Task: estimate the r2SCAN result for Ba<sub>5</sub>O<sub>14</sub>V<sub>5</sub> [P-3m1, #164].
Answer: rigidity modulus 43 GPa and E-modulus 113 GPa

Q: What does G₀W₀@r2SCAN give for elpasolite cesium sodium yttrium chloride?
A: The calculated G₀W₀ quasiparticle band gap is 8.45 eV.

When BaO3Sb (breathing-distorted cubic perovskite, Fm-3m) is measured, the smallest direct gap is 2.54 eV (powder, 300 K, diffuse reflectance spectroscopy).
Q: What does HSE06 give for BaO<sub>3</sub>Sb [R-3, #148]?
A: The calculated minimum vertical gap between the valence and conduction bands is 2.73 eV and the calculated band gap in the presence of spin-orbit coupling is 1.51 eV.

Task: estimate the r2SCAN result for the (20-1) facet of Al<sub>4</sub>CaO<sub>8</sub>Sr [P2<sub>1</sub>, #4].
Answer: E<sub>surf</sub> 1.46 J/m²